Simulation summary

Compound & Space group & Case & Theory & Formation enthalpy [eV per atom] & observed \\
\hline
GaTeCl & - & freestanding sheet & DFT-PBE & -0.8 & - \\
GeBi4Te7 & P-3m1 & - & rev-vdW-DF2 & -0.2 & formation enthalpy = -191 kJ/mol (quantitative DTA) \\